First-principles data

We ran PBEsol on Mg3Zn2Se5 (C2/m) (remark: without LO-TO splitting) and found that its highest optical phonon frequency at Γ is 266 1/cm.

When C40 WSi$_2$ ((10$\bar{1}$0) plane strained biaxially by +2%) is calculated with optB88-vdW (remark: without LO-TO splitting), the highest optical phonon frequency at Γ is 385 1/cm. In the lab, WSi2 (I4/mmm) shows a highest zone-centre phonon of 450 cm⁻¹ (film, Raman scattering).

We ran PBEsol on Cd1 Se3 Te3 Zn5 (P3m1, trigonal) (remark: without LO-TO splitting) and found that its highest optical phonon frequency at Γ is 230 1/cm.

When Rb3TaSeTe3 (R3m) is calculated with PET-OMat-S (machine-learned potential) (remark: without LO-TO splitting), the highest optical phonon frequency at Γ is 273 1/cm.